| compound | symmetry | case | expt. | theory | result |
|---|---|---|---|---|---|
| orthorhombic ThI₂Br₂ | Imma | - | - | r2SCAN+rVV10 | calculated density 5.94 g/cc; signed distance to the hull of all other phases (positive above) 16 meV/atom; cohesive energy of the solid 4.12 eV atom⁻¹ |
| GdPt8Sn | Amm2 | - | - | r2SCAN | calculated density 18.38 g/cc; signed distance to the hull of all other phases (positive above) 70 meV/atom; cohesive energy of the solid 5.80 eV atom⁻¹; DOS at the Fermi level 0.74 per eV per atom |
| MnOsN2 | Pc | - | - | r2SCAN | calculated density 10.28 g/cc; signed distance to the hull of all other phases (positive above) 319 meV/atom; cohesive energy of the solid 5.21 eV atom⁻¹; DOS at the Fermi level 0.24 per eV per atom |
| hexagonal lanthana | P-3m1 | - | - | PBE | net spin moment 0.00 μ_B/atom |
| rhombohedral YAlF₆ | R-3 | - | - | HSE06 | calculated bandgap 9.87 eV |
| tetragonal zinc tantalate | P4₂/mnm | - | - | r2SCAN | net spin moment 0.00 μ_B/atom |
| tetragonal Sr₂CrRuO₆ | I4/m | - | - | r2SCAN | ΔE_f -2.43 eV atom⁻¹ |
| tetragonal Na₄TlI₅ | I4/m | - | - | HSE06 | calculated direct band gap 3.79 eV |
| tetragonal PrSiB₃ | I-4m2 | spin-unpolarized | - | PBE | shear elastic modulus 84 GPa; Young modulus 209 GPa |
| rhombohedral Y₂Ni₉Al₈ | R-3m | spin-unpolarized | - | r2SCAN | calculated density 5.88 g/cc; cohesive energy of the solid 4.78 eV atom⁻¹; DOS at the Fermi level 0.54 per eV per atom |
| Ba3GeSi2O9 | Cm | - | - | r2SCAN | shear elastic modulus 29 GPa; Young modulus 75 GPa |
| AgCrF3 | P-1 | - | - | r2SCAN+U | cell volume per atom 13.5 Å^3/atom |
| tetragonal TiCuSiAs | P4/nmm | - | - | r2SCAN+rVV10 | cell volume per atom 14.4 Å^3/atom |
| β-gold monoselenide | - | - | - | r2SCAN+rVV10 | calculated density 9.78 g/cc; signed distance to the hull of all other phases (positive above) -55 meV/atom; cohesive energy of the solid 3.35 eV atom⁻¹ |
| orthorhombic BaBiO₂F | Cmcm | - | - | r2SCANh | calculated bandgap 4.27 eV |
| Cr2O3 | C2/m | - | Cr2O3 (R-3c): volume = 9.64 Å³/atom (diffraction) | r2SCAN+U | cell volume per atom 9.9 Å^3/atom |